Experimentally, AlN (P63mc) at ambient pressure has a shear modulus of 127 GPa (ceramic), a Young's modulus of 320 GPa (ceramic, 170 W/m/K grade substrate) and a C11 of 410.5 GPa (single crystal, 300 K). Experimentally, AlN (wurtzite, P63mc) at ambient pressure has a C12 of 149 GPa (298 K) and a C13 of 100 GPa (300 K). With PBEsol, we obtain for AlN (at 5 GPa) a polycrystalline shear modulus in the Voigt-Reuss-Hill approximation of 120.0 GPa, a Hill-averaged Young's modulus of 304.9 GPa, an elastic constant C11 of 401.7 GPa, an elastic constant C12 of 158.4 GPa and an elastic constant C13 of 126.8 GPa.
With PBEsol, we obtain for Al2Os (I4/mmm, tetragonal) a polycrystalline shear modulus in the Voigt-Reuss-Hill approximation of 150.3 GPa, a Hill-averaged Young's modulus of 361.5 GPa, an elastic constant C11 of 349.7 GPa, an elastic constant C12 of 135.6 GPa, an elastic constant C13 of 124.5 GPa and an elastic constant C33 of 353.4 GPa.
Calculations on GaInP2 (P3m1, trigonal) (uniaxial strain ε = +1.2% along [0001]) with PBEsol yield a polycrystalline shear modulus in the Voigt-Reuss-Hill approximation of 39.44 GPa, a Hill-averaged Young's modulus of 99.83 GPa, an elastic constant C11 of 126.6 GPa, an elastic constant C12 of 47.34 GPa and an elastic constant C13 of 34.11 GPa.
Calculations on chalcopyrite AlAgTe2 with PET-OMAD-S (machine-learned potential) yield a polycrystalline shear modulus in the Voigt-Reuss-Hill approximation of 16.35 GPa, a Hill-averaged Young's modulus of 43.99 GPa, an elastic constant C11 of 62.77 GPa, an elastic constant C12 of 40.74 GPa, an elastic constant C13 of 40.57 GPa and an elastic constant C33 of 58.29 GPa.